Simulation summary

According to r2SCAN meta-GGA, Nb10Mo (C2/m) has a shortest interatomic distance d_min of 2.788 angstrom. At the DFT (PBEsol) level, a nickel dopant on a zirconium site (Ni_Zr) in zircon-type ZrSiO₄ (1-in-6 replacement) shows a substitution energy E_sub of 12.86 eV. According to r2SCAN meta-GGA, ordered Sc₂Mg₀.₂₅Zn₀.₇₅Ga (Pm-3m) has a calculated energy gap of 0.00 eV. At the DFT (PBEsol) level, CaMg₄Au₂ (P4₂/mnm) shows an electronic density of states near the Fermi level (within about 0.4 eV) of 0.424 states/eV per atom, a Voigt–Reuss–Hill shear modulus of 24.41 GPa, a polycrystalline Young's modulus (Hill) of 63.72 GPa, an elastic stiffness c11 of 73.19 GPa, an elastic stiffness c12 of 36.59 GPa and an elastic stiffness c13 of 48.44 GPa. At the TM level, CoNi₄(110) (I4/m) (thickness t = 7.8 Å) (remark: doubtful: it includes the strain energy of another functional's geometry) shows a γ_surf of 3.18 J m⁻². According to r2SCAN meta-GGA, Co substituting for Mo in scheelite-type CaMoO4 (I41/a) (1 in 4) has a lattice constant a of 5.196 angstrom, a cell length c of 11.41 angstrom, a mean dopant–neighbour distance over the 4 closest atoms of 1.677 angstrom and a relative change in volume per atom of -0.900 %. At the r2SCAN+rVV10 level, MgNi₄As₂(001) (P4₂/mnm) (thickness t = 5.5 Å) shows a workfunction of 4.53 eV. At the r2SCAN meta-GGA level, TiAl3-type Pd₃In (I4/mmm) shows a lattice constant a of 4.121 angstrom and a cell length c of 7.566 angstrom. Measurements on it find a = 4.1, c = 7.476 Å. According to r2SCAN+SOC, P substituting for As (site 1 of 2) in In5N2As3 (Imm2) (1 in 9) has an electronic density of states near the Fermi level (within about 0.4 eV) of 0.037 states/eV per atom. According to DFT-LDA, Ca₃Ag₂F₈(100) (P2/m) (thickness t = 6.7 Å) has an ionization energy of 6.23 eV. According to r2SCAN meta-GGA, Ba₂LaRuS₂O₄ (I4/mmm) (remark: not the ground state) has a calculated density of 5.461 g/cm^3, an avg. NN distance rNN of 2.314 angstrom, a lattice constant a of 6.155 angstrom, a cell length c of 10.32 angstrom, a mean nearest-neighbour (NN) separation for oxygen of 1.959 angstrom and a mean nearest-neighbour (NN) separation for sulfur of 2.393 angstrom. According to DFT (PBEsol), Mn₂Fe₃Pd (C2/m) (remark: doubtful) has a V/N of 11.4 Å^3/atom. At the r2SCAN meta-GGA level, P substituting for Sb in Ga4N2AsSb (P-4m2) (1 in 4) shows a lattice constant a of 3.620 angstrom, a cell length c of 10.47 angstrom, a mean dopant–neighbour distance over the 4 closest atoms of 2.343 angstrom and a relative change in volume per atom of -2.713 %. At the HSE06 hybrid DFT level, Heusler ZrNi₂Ga(110) (thickness t = 6.4 Å) (remark: doubtful) shows an electronic density of states near the Fermi level (within about 0.2 eV) of 0.321 states/eV per atom. At the SevenNet-l3i5 (machine-learned potential) level, Ta2Hf2C3 (C2/m) shows a V/N of 13.3 Å^3/atom. At the HSE06 hybrid DFT level, ferroelectric orthorhombic ZrO₂(110) (thickness t = 7.3 Å) shows an avg. NN distance rNN of 2.019 angstrom, a slab thickness between the outermost nuclei of 5.780 angstrom and a shortest interatomic distance d_min of 1.939 angstrom. At the HSE06 hybrid DFT level, Ti₃SiO₈ (P3m1) shows a formation energy from the elements of -3.13 eV per atom. At the PET-OMat-S (machine-learned potential) level, a neutral Mg interstitial in SrMgPd5P2 (P4/mmm) (36-atom cell, from the pure elements) shows an E_f of 2.37 eV. According to PET-OMAD-S (machine-learned potential), Ag₇Zn₂Ga₂(010) (Imm2) (thickness t = 17.6 Å) has a γ_surf of 0.92 J m⁻². According to HSE06 hybrid DFT, TaAu₅(110) (P4/mmm) (thickness t = 8.2 Å) has a calculated energy gap of 0.00 eV. According to HSE06 hybrid DFT, a neutral S vacancy in HgS (P42/mnm) (32-atom cell) has a calculated width of the largest electronic gap close to EF of 1.318 eV and a calculated energy separation between the highest filled and lowest empty states of 1.318 eV. When undoped HgS (cinnabar (alpha), P3121) is measured, the band gap is 2.1 eV (direct). At the DFT (PBEsol) level, the (100) surface of LaRhPdSi2 (I-4m2) (6.2 Å film) shows a workfunction of 3.87 eV. At the r2SCAN meta-GGA level, a neutral vacant niobium site (Va_Nb) (site 2 of 2) in ordered Hf₀.₅Ti₀.₅NbO₄ (Pm) (24-atom supercell, referenced to the pure elements) shows an E_f of 5.08 eV. According to PET-OMat-S (machine-learned potential), LaYBi₂(11-20) (R-3m) (thickness t = 9.1 Å) has a γ_surf of 0.84 J m⁻².